Calculated properties

Within SevenNet-l3i5 (machine-learned potential), Zr₃Ti₃Mn₂CoPd₃ (Cmm2, orthorhombic) is found to have a volume of 16 Å³/atom.
Within BEEF-vdW, Hf₃TiSe₅Te₃ (P3m1, trigonal) (at 2 GPa) is found to have a volume of 26 Å³/atom.
Within LDA, In₂Al₂NP₃ (P3m1, trigonal) is found to have a volume of 20 Å³/atom.
MgAlIn₂ (I4̄m2, tetragonal) (-1.5% biaxial strain in the (001) plane) was studied in r2SCAN, where its volume equals 22 Å³/atom.
ZnIn₂SeS₃ (Cm, monoclinic) was studied in SevenNet-0 (machine-learned potential), where its volume equals 26 Å³/atom.
Within r2SCAN+rVV10, Fe₆MnPdB₄ (Amm2, orthorhombic) is found to have a volume of 10 Å³/atom.
In₃GaAlSb₅ (Cm, monoclinic) (at 4 GPa) was studied in PBEsol, where its volume equals 30 Å³/atom.
As measured, unstrained Y2Si2O7 (C2/m) has a volume of 12.92 Å³/atom (280 K, diffraction). thortveitite-type Y₂Si₂O₇ (+2% biaxial strain in the (001) plane) was studied in r2SCAN, where its volume equals 13 Å³/atom.
B₅N₄As (I4̄m2, tetragonal) was studied in PBEsol, where its volume equals 7 Å³/atom.
Within MACE-MPA-0 (machine-learned potential), Ta3Nb3MoW2Mn3 (Imm2) is found to have a volume of 16 Å³/atom.
La₄SnSe₃ (I4/mmm, tetragonal) (+0.8% uniaxial strain along [100]) was studied in HSE06, where its volume equals 30 Å³/atom.
HfNbN (Pmn2₁, orthorhombic) was studied in SOGGA, where its volume equals 14 Å³/atom.
Within HSE06, LaYGaSi (Amm2, orthorhombic) is found to have a volume of 25 Å³/atom.
Ba₄NiZn (P4/mmm, tetragonal) was studied in r2SCAN, where its volume equals 40 Å³/atom.
Sn₂CGe (R3m, rhombohedral) was studied in PBEsol, where its volume equals 22 Å³/atom.
Within optB86b-vdW, CaZrIr2 (P4/mmm) (-4.5% biaxial strain in the (001) plane) is found to have a volume of 18 Å³/atom.
Ti2In (Cmcm) (-0.75% biaxial strain in the (001) plane) was studied in PBEsol, where its volume equals 18 Å³/atom.
Zn₃Ag (Cmmm, orthorhombic) was studied in LDA, where its volume equals 14 Å³/atom.
Within HSE12, PdSbAs (Pmn2₁, orthorhombic) is found to have a volume of 21 Å³/atom.
BaCaIrAgN (Imma, orthorhombic) (+1% biaxial strain in the (001) plane) was studied in PBEsol, where its volume equals 22 Å³/atom.
AlNbO₄ (F4̄3m, cubic) was studied in optB88-vdW, where its volume equals 24 Å³/atom.
InAl₂P₂As (I4̄m2, tetragonal) (-3% biaxial strain in the (110) plane) was studied in SG4, where its volume equals 22 Å³/atom.
Within PBEsol, CdZnO2 (P63/mmc) is found to have a volume of 15 Å³/atom.
Pt₃Se₈ (R3̄, rhombohedral) was studied in r2SCAN, where its volume equals 21 Å³/atom.